Calculated properties

| formula | space group | system | functional | remark | result | lab value |
|---|---|---|---|---|---|---|
| ordered Hf₀.₇₅Zr₀.₂₅Mn₂ | P3m1, trigonal | - | SevenNet-0 (machine-learned potential) | - | transverse sound velocity vt of the polycrystalline aggregate 1.589 km s⁻¹; Debye temperature from elastic wave velocities 221.9 K | - |
| CoNi₂Si₆ | Immm, orthorhombic | - | WC | - | DOS within ~0.4 eV of EF 0.190 states/eV per atom | - |
| ordered InAs₀.₆Sb₀.₄ | R3m, rhombohedral | - | rSCAN | - | calculated energy gap between occupied and unoccupied states 0.000 eV | - |
| (112̄0)-oriented Ca₃SSe₂ surface | P6̄m2, hexagonal | 6.1 Å film | revPBE+D3(BJ) | - | calculated bandgap energy 2.0 eV | - |
| GaNbC2 | P63mc | (10-10) surface, 14.9 Å film | DFT-PBE | - | mean nearest-neighbour distance 1.999 angstrom; separation of the film's two opposite outermost atomic planes 14.02 angstrom; minimum nearest-neighbour distance 1.852 angstrom | - |
| La₂MnSb₄ | P4̄m2, tetragonal | - | DFT-PBEsol | - | DOS within ~0.4 eV of EF 0.473 states/eV per atom; maximum local spin moment 3.173 Bohr magnetons | - |
| (001)-oriented bcc Fe surface | - | 12.7 Å film | DFT-PBE | - | electron work function 3.9 eV | work function 4.68 eV (bcc, single crystal, (001) face) |
| Ge₂NiPd₂Ru | P4̄m2, tetragonal | - | DFT-PBEsol | - | DOS within ~0.4 eV of EF 0.719 states/eV per atom | - |
| (101̄0)-oriented MnNbP₂ surface | P3̄m1, trigonal | 5.7 Å film | DFT-PBE | - | electron work function 4.9 eV | - |
| (001)-oriented CoGeNiSi surface | P2₁, monoclinic | 4.5 Å film | DFT-PBEsol | - | DOS within ~0.2 eV of EF 0.618 states/eV per atom | - |
| O₇Si₂Y₂ | - | (110)-cut slab, about 11 Å thick, with Se for the outermost O | HSE06@PBE | - | ionisation energy 7.2 eV | - |
| (111)-oriented antifluorite Na₂Te surface | - | 8.2 Å film | DFT (LDA) | - | conduction band minimum below the vacuum level 2.2 eV | - |
| Cd₂Cl₆Zn | P3̄m1, trigonal | Ga_Cd center, 25% Ga | r2SCAN+D3(BJ) | - | a 3.710 angstrom; unit cell dimension c 17.52 angstrom; average nearest-neighbor distance at the 6-coordinate dopant site 2.590 angstrom; volume change per atom -0.715 % | - |
| ordered Mg₀.₅Zn₀.₅Se | P3m1, trigonal | Br_Se center (next to 4 Mg), 1 in 16 | DFT-PBE | - | a 4.180 angstrom; unit cell dimension c 13.64 angstrom; average nearest-neighbor distance at the 4-coordinate dopant site 2.787 angstrom; volume change per atom 2.268 % | - |
| (001)-oriented As₂LuNi₄ surface | P4₂/mnm, tetragonal | 9.3 Å film | DFT-PBEsol | - | surface energy γ 1.8 J/m² | - |
| ordered Sn₀.₂₅Si₀.₂₅Ge₀.₅ | P3m1, trigonal | - | DFT-PBE | - | DOS within ~0.4 eV of EF 0.112 states/eV per atom | - |
| MgTe | - | (001)-cut slab, about 12 Å thick | DFT-PBEsol | - | calculated Eg^dir 0.990 eV | - |
| MgSnO3 | C2/m | - | DFT-PBE | - | mean electronic dielectric constant ε∞ 3.833; directionally averaged long-wavelength refractive index 1.958 | - |
| S₃SeSnZr | P3m1, trigonal | - | r2SCAN+D3(BJ) | - | calculated max. energy gap near EF 0.830 eV; calculated energy gap between occupied and unoccupied states 0.830 eV | - |
| NbSiC2 | P3m1 | - | DFT-PBEsol | - | a 3.196 angstrom; unit cell dimension c 10.94 angstrom | - |
| r-BN | - | freestanding sheet, 1 layer | PBE0@PBE | - | calculated Eg^dir 6.866 eV | BN (hexagonal layered, P63/mmc): smallest direct gap 6.36 eV (film, 300 K, photocurrent excitation spectroscopy) |
| (010)-oriented GeO₄Zr surface | Cmmm, orthorhombic | 6.7 Å film | DFT (r2SCAN) | - | ionisation energy 7.8 eV | - |
| ordered HfTa₀.₅Nb₀.₅N₂ | P3m1, trigonal | Zr_Ta center, 1 in 4 | PET-MAD-S 1.6 (machine-learned potential) | - | ΔE_sub -1.4 eV | - |
| α-BiLi | - | - | PET-OMat-S (machine-learned potential) | - | G_Hill 8.00 GPa; Hill-averaged Young's modulus 22.27 GPa; elastic stiffness coefficient c11 70.10 GPa; elastic stiffness coefficient c12 31.79 GPa; elastic stiffness coefficient c13 16.63 GPa; elastic stiffness coefficient c33 49.40 GPa | - |
| (112̄0)-oriented AlB2-type B₂Ti surface | P6/mmm, hexagonal | 7.5 Å film | DFT-PBEsol | - | surface energy γ 4.4 J/m² | - |
| (110)-oriented B2 AlIr surface | - | 19.0 Å film | r2SCAN+rVV10 | doubtful: it includes the strain energy of another functional's geometry | surface energy γ 2.2 J/m² | - |
| (010)-oriented GeO₄V surface | Cmmm, orthorhombic | 6.4 Å film | DFT-PBEsol | - | magnetic moment 0.2 Bohr magnetons per atom | - |
| C₄Nb₅TiW₂ | Pm, monoclinic | - | DFT-PBEsol | - | ΔEf -0.5 eV/atom | - |
| ordered Na₀.₅Li₀.₅AlO₂ | C2/m, monoclinic | - | DFT-PBE | doubtful: it includes the strain energy of another functional's geometry | ΔEf -2.6 eV/atom | - |
| BaSnS2 | P21/c | (010) surface, 17.8 Å film | AM05 | doubtful: it includes the strain energy of another functional's geometry | surface energy γ 0.2 J/m² | - |
| ordered SrBiO₂Br₀.₅Cl₀.₅ | Amm2, orthorhombic | - | DFT-PBE | - | theoretical density 5.945 g/cm³; mean nearest-neighbour distance 2.510 angstrom; a 5.705 angstrom; unit cell dimension b 5.829 angstrom; unit cell dimension c 12.98 angstrom; mean Br–neighbor distance (20 nearest neighbors) 3.768 angstrom | - |
| (0001)-oriented GaInO₃ surface | R3̄, rhombohedral | 9.4 Å film | PBE0@PBE | - | ionisation energy 8.1 eV | - |